{"formula": "hexagonal SnNi5", "sg": "P-62m, No. 189", "xc": "HSE", "remark": "doubtful: the cell isn't fully relaxed", "volume per atom [Å³ per atom]": 12.6}
{"formula": "tetragonal CoPtAs", "sg": "P4/nmm, No. 129", "xc": "PET-OMat-S (machine-learned potential)", "volume per atom [Å³ per atom]": 14.1}
{"formula": "rhombohedral La3TeO3", "sg": "R-3, No. 148", "xc": "r²SCAN", "volume per atom [Å³ per atom]": 23.6}
{"formula": "tetragonal Na4UO5", "sg": "I4/m, No. 87", "case": "uniaxial strain ε = +2.25% along [001]", "xc": "r²SCAN", "volume per atom [Å³ per atom]": 13.1}
{"formula": "orthorhombic Ti2MoGe6", "sg": "C222, No. 21", "xc": "r2SCAN+D3(BJ)", "volume per atom [Å³ per atom]": 15.2}
{"formula": "orthorhombic MgTiAg4", "sg": "Cmmm, No. 65", "xc": "r2SCAN+SOC", "volume per atom [Å³ per atom]": 17.1}
{"formula": "rhombohedral LaTlTe2", "sg": "R-3m, No. 166", "xc": "optB88-vdW", "volume per atom [Å³ per atom]": 38.7}
{"formula": "hexagonal TaNi7", "sg": "P-6m2, No. 187", "xc": "GGA-PBEsol", "volume per atom [Å³ per atom]": 11.2}
{"formula": "hexagonal Ru9Pt", "sg": "P-6m2, No. 187", "xc": "GFN1-xTB (tight binding)", "volume per atom [Å³ per atom]": 14.6}
{"formula": "tetragonal Ag3BiSe4", "sg": "I-42m, No. 121", "xc": "r²SCAN", "volume per atom [Å³ per atom]": 28.3}
{"formula": "rhombohedral KAg2PCl6", "sg": "R3, No. 146", "xc": "r²SCAN", "remark": "doubtful: it relaxed to a cell whose proportions differ from the given one's by over 8%", "volume per atom [Å³ per atom]": 27.3}
{"formula": "In2B2Al3As7", "sg": "R3m", "xc": "r²SCAN", "volume per atom [Å³ per atom]": 21.9}
{"formula": "tetragonal barium molybdate", "case": "uniaxial strain ε = +3% along [100]", "xc": "GGA-PBEsol", "volume per atom [Å³ per atom]": 16.4, "expt.": "unstrained BaMoO4 (I41/a): volume = 16.67 Å³/atom (298 K, diffraction)"}
{"formula": "triclinic C6H7FO3", "sg": "P1, No. 1", "xc": "rVV10", "volume per atom [Å³ per atom]": 8.1, "expt.": "volume = 8.39 Å³/atom (150 K, diffraction)"}
{"formula": "orthorhombic PdCuAuIn", "sg": "Pmmm, No. 47", "xc": "GGA-PBEsol", "volume per atom [Å³ per atom]": 15.7}
{"formula": "SnSeTe", "sg": "C2/m", "case": "-0.5% biaxial strain in the (100) plane", "xc": "GGA-PBEsol", "volume per atom [Å³ per atom]": 27.3}
{"formula": "rhombohedral Si7Ge2Sn5", "sg": "R3m, No. 160", "case": "pressurized to 2 GPa", "xc": "SOGGA11", "volume per atom [Å³ per atom]": 24.7}
{"formula": "rhombohedral Y6NbSe12", "sg": "R-3, No. 148", "case": "-3% equibiaxial strain in (0001)", "xc": "GGA-PBEsol", "volume per atom [Å³ per atom]": 24.9}
{"formula": "orthorhombic Pt5Al6", "sg": "Immm, No. 71", "xc": "SCAN", "volume per atom [Å³ per atom]": 14.7}
{"formula": "monoclinic CuHg2InS4", "sg": "Cm, No. 8", "xc": "vdW-DF-C09", "volume per atom [Å³ per atom]": 22.7}
{"formula": "tetragonal Fe2NiB", "sg": "I-4, No. 82", "case": "uniaxial strain ε = +0.5% along [001]", "xc": "r²SCAN", "volume per atom [Å³ per atom]": 9.7}
{"formula": "trigonal ordered Ta0.5Nb0.5Co2", "sg": "P-3m1, No. 164", "xc": "PET-OMat-S (machine-learned potential)", "volume per atom [Å³ per atom]": 12.7}
{"formula": "tetragonal Pb2CdSnS4", "sg": "P4/mmm, No. 123", "xc": "r²SCAN", "volume per atom [Å³ per atom]": 24.8}
{"formula": "cubic Ba2PtNiSe6", "sg": "Fm-3m, No. 225", "xc": "r²SCAN", "volume per atom [Å³ per atom]": 24.6}
{"formula": "hexagonal lanthanum fluoride (LaF3)", "sg": "P63/m, No. 176", "xc": "HSEsol", "volume per atom [Å³ per atom]": 16.1, "expt.": "LaF3 (P-3c1): volume = 13.80 Å³/atom (diffraction)"}
{"formula": "tetragonal Fe3N2", "sg": "I4/mmm, No. 139", "case": "spins antiparallel between neighbouring (110) planes", "xc": "GGA-PBEsol", "volume per atom [Å³ per atom]": 8.8}
{"formula": "W2CoAg", "sg": "Pmm2", "case": "at 4 GPa", "xc": "r²SCAN", "volume per atom [Å³ per atom]": 14.4}
{"formula": "Pb4HgTe5", "sg": "I4/mmm", "case": "+1% biaxial strain in the (001) plane", "xc": "PET-MAD-S 1.6 (machine-learned potential)", "volume per atom [Å³ per atom]": 34.5}
{"formula": "orthorhombic ScAl2GaN4", "sg": "Cmmm, No. 65", "xc": "SevenNet-l3i5 (machine-learned potential)", "volume per atom [Å³ per atom]": 9.6}
{"formula": "rhombohedral Co5PdPt2", "sg": "R3m, No. 160", "xc": "r²SCAN", "volume per atom [Å³ per atom]": 12.8}
{"formula": "tetragonal Li2BeSnSe4", "sg": "I-4, No. 82", "case": "pressurized to 0.5 GPa", "xc": "rev-vdW-DF2", "volume per atom [Å³ per atom]": 22.8}
{"formula": "tetragonal AgPbSBr", "sg": "P4/nmm, No. 129", "xc": "r2SCAN+rVV10", "volume per atom [Å³ per atom]": 34.8}